1. ZrAgZn₂ (Fm3̄m): DFT (LDA) D(E) averaged from about 0.2 eV below to about 0.2 eV above EF 0.441 states/eV per atom, mean magnitude of the group velocity on the Fermi surface 5.151 10⁵ m/s, arithmetic mean of the Voigt and Reuss shear moduli 48.30 GPa, VRH Young's modulus 129.1 GPa, C11 173.5 GPa, C12 110.9 GPa
2. AgHg2InSe2S2 (Cm): DFT (PBEsol) formation energy from the elements -0.28 eV atom⁻¹
3. SrCa3S4 (P4/mmm), -1.5% uniaxial strain along [110]: vdW-DF2 (remark: without LO-TO splitting) highest phonon wavenumber at q = 0 (without LO–TO splitting) 275 cm⁻¹
4. TaZr₂ (P6/mmm): SevenNet-0 (machine-learned potential) (remark: without LO-TO splitting) highest phonon wavenumber at q = 0 (without LO–TO splitting) 155 cm⁻¹
5. GaBP₂ (R3m), +3% strain applied along the [11̄00] axis: r2SCAN+D3(BJ) volume 15.9 Å^3/atom
6. V₃Cr (P4/mmm): hybrid DFT (HSE06) minimum optical phonon frequency ω_min at the Γ point (imaginary modes negative) 90.34 cm⁻¹
7. Nb3IrPt2 (P4/mmm): PET-OMat-S (machine-learned potential) arithmetic mean of the Voigt and Reuss shear moduli 106.9 GPa, VRH Young's modulus 277.2 GPa, C11 428.1 GPa, C12 86.04 GPa, C13 154.9 GPa, C33 394.9 GPa
8. BaSr₇Si₁₆ (Pm): DFT (PBEsol) volume 25.0 Å^3/atom
9. Heusler YPd₂Sn, pressurized to 7.5 GPa: HSEsol minimum optical phonon frequency ω_min at the Γ point (imaginary modes negative) 77.83 cm⁻¹
10. Mg2Zn5STe6 (R3m): hybrid DFT (HSE06) theoretical lowest direct bandgap 1.434 eV
11. NbTi₃Sb₂P₂ (P3m1), +3% strain applied along the [0001] axis: DFT (PBEsol) D(E) averaged from about 0.2 eV below to about 0.2 eV above EF 0.443 states/eV per atom, energy relative to the unstrained structure 6.425 meV/atom, uniaxial stress (tension positive) 3.823 GPa
12. dimagnesium silicate (Cmc2₁): rigid-ion Morse (force field) volume 9.1 Å^3/atom [experiment: Mg2SiO4 (Pnma): volume 10.37 Å³/atom (diffraction)]